Simulation summary

LDA gives the (100) surface plane of SnNiCuAg (space group Pmn21) (4.5 Å thick film) an average DOS within approximately ±0.2 eV of the Fermi level of 0.569 states/eV per atom.
PBEsol gives SnCu2Au (space group Cmcm) an average DOS within approximately ±0.2 eV of the Fermi level of 0.275 states/eV per atom.
PBE predicts that Ag3AsO4 (space group P-43n) (remark: doubtful) has a formation energy per atom of -0.57 eV atom⁻¹. As measured, Ag3AsO4 (P-43n) has a formation enthalpy of -634 kJ/mol, or -0.821 eV per atom (at 298 K).
MS2 gives CoMg2O4 (space group Fd-3m) a maximum spin magnetic moment on a single atom of 3.159 μ_B.
HSE06@PBE predicts that N substituting for O (site 3 of 3) in Li3AsO4 (space group Pmn21) (1 in 16) has a theoretical gap between the highest occupied and lowest unoccupied levels of 2.590 eV, a total spin moment per cell of 1 μ_B and a maximum spin magnetic moment on a single atom of 0.287 μ_B.
MACE-MPA-0+D3(BJ) (machine-learned potential) gives the (100) surface plane of GaIn2As3 (space group I-4m2) (4.2 Å thick film) a surface energy of 0.62 J/m2.
HSE06@PBE gives the (010) surface plane of MgCaC2N4 (space group C2/m) (8.6 Å thick film) a theoretical energy band gap of 4.09 eV.
HSE06 predicts that the (11-20) surface plane of ordered Cd0.2Hg0.2Zn0.6S (space group R3m) (3.9 Å thick film) has a theoretical minimum direct energy gap of 3.176 eV.